According to PBEsol, AlCo2V in Fm-3m has a softest optical mode frequency at q = 0 (negative if unstable) of 229.1 cm⁻¹.
According to PBEsol, ordered Ge2.5Si0.5N4 in R-3m has an orientationally averaged effective hole mass (harmonic average) of 0.756 m0, an arithmetic mean of the Voigt and Reuss shear moduli of 179.3 GPa, a Young's modulus (Voigt–Reuss–Hill average) of 432.2 GPa, an elastic stiffness constant C11 of 525.1 GPa and an elastic stiffness constant C12 of 126.7 GPa.
At the PBE level, rubidium silver bismuth chloride (Rb2AgBiCl6) in P4/mmm (pressure: 2 GPa) shows a ΔV/V of -8.612 %.
At the SevenNet-0+D3(BJ) (machine-learned potential) level, ordered YIn0.5Ga0.5O3 in P-6m2 shows a softest optical mode frequency at q = 0 (negative if unstable) of 64.83 cm⁻¹.
At the PBE level, a sheet of SnMoSe4 (on the lattice of SnMoS4) shows a DOS within ~0.2 eV of E_F of 0.374 states/eV per atom.
At the PBEsol level, BeGeCTe in I212121 (+3% biaxial strain in the (010) plane, other dimensions held) shows a DOS within ~0.2 eV of E_F of 0.179 states/eV per atom, an E_strain of 16.98 meV atom⁻¹ and an average in-plane stress (tensile positive) of 5.453 GPa.
According to optB88-vdW, rock-salt hafnium monocarbide in Fm-3m has a cell volume per atom of 12.5 Å3/atom.
According to GFN1-xTB (tight binding), rock-salt AgCl in Fm-3m (+3% biaxial strain in the (110) plane) has an E_strain of 5.537 meV atom⁻¹ and an average in-plane stress (tensile positive) of 1.338 GPa.
At the LDA level, In4NAsSb2 in R3m shows a unit-cell edge length a of 4.193 angstrom, a unit cell dimension c of 42.58 angstrom, a density of 6.083 g/cm³ and an average nearest-neighbor distance of 2.492 angstrom.
According to PBE+D3(BJ), ordered W0.25Mo0.75S2 in P-6m2 (ε_biax = -1% in the (0001) plane) (remark: without LO-TO splitting) has a highest phonon wavenumber at q = 0 (without LO–TO splitting) of 473 cm⁻¹.
According to AM05, aluminium arsenate (AlAsO4) in I-4 (at the lattice parameters of AlPO4) has a theoretical smallest direct gap of 4.445 eV.
According to SevenNet-l3i5 (machine-learned potential), PdNiGaAg in Cm has an arithmetic mean of the Voigt and Reuss shear moduli of 21.15 GPa, a Young's modulus (Voigt–Reuss–Hill average) of 60.20 GPa, a ν_VRH of 0.423, a longitudinal wave velocity of the polycrystalline aggregate of 4.076 km/s, a transverse wave speed c_T in a polycrystalline solid of 1.488 km/s and a Θ_D (elastic) of 204.5 K.
According to PET-OMat-S+D3(BJ) (machine-learned potential), ordered Cs0.5Na0.5PbBr3 in P4/mmm has a softest optical mode frequency at q = 0 (negative if unstable) of 14.55 cm⁻¹.
At the PBEsol level, CaGe2Pd2 in I4/mmm shows a DOS within ~0.2 eV of E_F of 0.522 states/eV per atom.
At the PBE+U level, Cr2Cs2F9Rb in P6_3/mmc shows a magnetic moment per atom of 0.00 μB per atom.
At the r²SCAN level, TiNiAl2 in Fm-3m (remark: doubtful) shows a cell volume per atom of 13.9 Å3/atom.
At the PET-OMat-S (machine-learned potential) level, PbSiCSn in P3m1 shows a cell volume per atom of 22.5 Å3/atom.
According to LDA, ordered Ag3CrO4Br0.5Cl0.5 in P4mm (-3% [100] uniaxial strain, lateral dimensions fixed) has an average nearest-neighbor distance of 1.974 angstrom, a shortest Br–X distance (X in the first shell) of 2.493 angstrom and a d_max from Br to its first coordination shell of 2.714 angstrom.
At the PET-OMat-S (machine-learned potential) level, As3K5Sn in P2_1/c (ε_biax = +0.5% in the (001) plane) shows a cell volume per atom of 34.0 Å3/atom. In the lab, unstrained As3K5Sn (P21/c) shows a volume of 32.29 Å³/atom (293 K, diffraction).
At the LDA level, ordered In0.5Al0.5As0.5Sb0.5 in P3m1 (ε_[11-20] = -1%, uniaxial) shows a cell volume per atom of 27.7 Å3/atom.
According to PBEsol, C3Nb2Ta in P-6m2 has a formation energy of -0.22 eV atom⁻¹.
At the PBEsol level, cubic perovskite caesium germanium iodide shows a formation energy of -1.02 eV atom⁻¹.
According to GFN1-xTB (tight binding), ordered Zr0.25Ti0.75N in R-3m ((0001) biaxial strain, ε_∥ = +1.6%, ε_⊥ = 0) has an E_strain of 9.143 meV atom⁻¹ and an average in-plane stress (tensile positive) of 8.133 GPa.
According to CHGNet 0.3.0 (machine-learned potential), C2N3V2W3 in Pm (ε_biax = +1.5% in the (001) plane) has an E_strain of 4.901 meV atom⁻¹ and an average in-plane stress (tensile positive) of 5.342 GPa.
According to PET-MAD-S 1.6 (machine-learned potential), CNRuTi in Cm has an arithmetic mean of the Voigt and Reuss shear moduli of 105.5 GPa, a Young's modulus (Voigt–Reuss–Hill average) of 273.3 GPa, a ν_VRH of 0.296, a longitudinal wave velocity of the polycrystalline aggregate of 7.081 km/s, a transverse wave speed c_T in a polycrystalline solid of 3.815 km/s and a Θ_D (elastic) of 588.1 K.
At the HSE06@PBE level, AlInO3 in R32 shows a theoretical E_g of 4.16 eV.
According to PBEsol, AlSb in F-43m (at 3 GPa) has a theoretical smallest direct gap of 1.863 eV. Experimentally, AlSb (sphalerite, F-43m) at ambient pressure has a smallest direct gap of 2.38 eV.
According to PBEsol, SrPt2As2 in P4/nmm (-1.5% biaxial strain in the (001) plane) has a DOS within ~0.2 eV of E_F of 0.517 states/eV per atom, an E_strain of 3.145 meV atom⁻¹ and an average in-plane stress (tensile positive) of -1.658 GPa.
At the PET-OMat-S (machine-learned potential) level, Al5As3GaP3 in Cm shows a formation energy of -0.52 eV atom⁻¹.
According to PBE, Pb2HfSnO6 in P4/mmm has a theoretical smallest direct gap of 2.401 eV.
According to Stillinger-Weber (force field), Hg6S3SeTe2 in P31m has an elastic stiffness constant C44 of 17.16 GPa, a ν_VRH of 0.353, a longitudinal wave velocity of the polycrystalline aggregate of 3.116 km/s, a transverse wave speed c_T in a polycrystalline solid of 1.485 km/s and a Θ_D (elastic) of 163.4 K.
According to PET-MAD-S 1.6 (machine-learned potential), CGeSn2 in Pmn2_1 has a cell volume per atom of 21.5 Å3/atom.